[AFQMC on the volume (with the RPA's size correction and r²SCAN's curve)] Sr₃CdO₄ (space group Pm3̄m): AFQMC bulk modulus = 97 GPa, AFQMC atomic volume = 15.98 Å³/atom
[r²SCAN] LuCo₅ (space group P6/mmm): density ρ = 9.72 g/cc, cohesive energy Ec = 4.76 eV per atom, density of states at the Fermi level = 1.29 per eV per atom
[r²SCAN] quadruple perovskite NdCu₃Ru₄O₁₂: shear elastic modulus = 91 GPa, Young modulus = 243 GPa
[r²SCAN+U] Sr₂Ca₂NiO₅ (space group C2/m): max. atomic moment = 1.72 μB, magnetisation μ0M = 0.17 T, energetic preference for ferromagnetism over the lowest-lying alternative ordering = 0.0 meV per magnetic atom
[r²SCANh] BaHgO₂ (space group P3̄1m): cell volume per atom = 21.4 Å³/atom; vs experiment: BaHgO2 (P6322): volume 20.59 Å³/atom (diffraction)
[r²SCAN] Li2LaAg2 (space group I4/mmm): E_f = -0.13 eV per atom
[r²SCAN] U₄B₃C₅ (space group Pmm2): cell volume per atom = 11.9 Å³/atom
[r²SCANh] ZnBe₂N₂ (space group P6₃mc): theoretical band gap Eg = 3.58 eV
[r²SCAN] CsFeSeF (space group Ima2): total magnetic moment per atom = 0.00 μB per atom
[r²SCAN+rVV10] Cs₂RbCaCl₅ (space group Pmc2₁), spin-paired calculation: cell volume per atom = 36.4 Å³/atom
[PBE] CsUO₂(PO₄) (space group P4/nmm): E_f = -2.71 eV per atom
[PBE] Dy₃Cu₄Ge₄ (space group Immm): compression modulus = 99 GPa